DFT results

We ran vdW-DF-C09 on wurtzite aluminum antimonide (remark: without LO-TO splitting) and found that its maximum zone-center phonon frequency (no LO-TO splitting) is 324 cm-1. Experimentally, AlSb (F-43m) has a highest zone-centre phonon of 319 cm⁻¹ (infrared reststrahlen reflectivity).
When YScGaN3 (space group #156) (in the YScInN3 lattice) is calculated with GGA-PBE, the calculated energy band gap is 1.07 eV.
When GeHfCSn (space group #160) is calculated with rev-vdW-DF2, the mass density is 7.591 g/cm3, the mean NN distance is 2.320 angstrom, the unit cell dimension a is 3.720 angstrom, the lattice parameter c is 20.91 angstrom and the Hf-site bond length averaged over the 3 nearest neighbours is 2.209 angstrom.
We ran GGA-PBEsol on Ga3PAs2 (space group Imm2) and found that its unit cell dimension a is 3.952 angstrom, its b is 11.85 angstrom, its lattice parameter c is 5.579 angstrom, its mass density is 4.959 g/cm3, its mean NN distance is 2.388 angstrom and its shortest As nearest-neighbour distance is 2.439 angstrom.